Calculated properties

rVV10 gives alpha-SeO2 ([110]–[001] shear strain: +1.5%) a calculated smallest valence-to-conduction band gap at the same k-point of 3.447 eV.

GW (G₀W₀@r2SCAN) gives tetragonal In2AgAsS2 (space group I-4m2) a calculated smallest valence-to-conduction band gap at the same k-point of 0.599 eV.

HSE predicts that tetragonal ordered Mg0.5Zn0.5Se (space group P-4m2) (P = 1 GPa) has a calculated smallest valence-to-conduction band gap at the same k-point of 2.995 eV.

GGA-PBEsol predicts that SrCa2O3 (space group P-3m1) (at 4 GPa) has a calculated smallest valence-to-conduction band gap at the same k-point of 3.518 eV.

GGA-PBEsol predicts that CaTlO6I (space group P312) has a calculated smallest valence-to-conduction band gap at the same k-point of 1.774 eV.

HSE predicts that rhombohedral Au3RbSi (space group R3m) (under biaxial strain of +1.5% in the (11-20) plane, other dimensions fixed) has a calculated smallest valence-to-conduction band gap at the same k-point of 0.358 eV, an energy difference ΔE with respect to the unstrained lattice of 4.273 meV per atom and an avg. in-plane stress (+ = tension) of 1.851 GPa.

Experiment gives Li2ZrO3 (C2/c) a smallest direct gap of 5.5 eV (powder, UV-vis diffuse reflectance). HSE predicts that Li2ZrO3 (space group C2/c) has a calculated smallest valence-to-conduction band gap at the same k-point of 6.377 eV.

HSE gives cubic InAuHf (space group F-43m) a calculated smallest valence-to-conduction band gap at the same k-point of 1.189 eV and an orientationally averaged effective hole mass (harmonic average) of 0.497 m_e.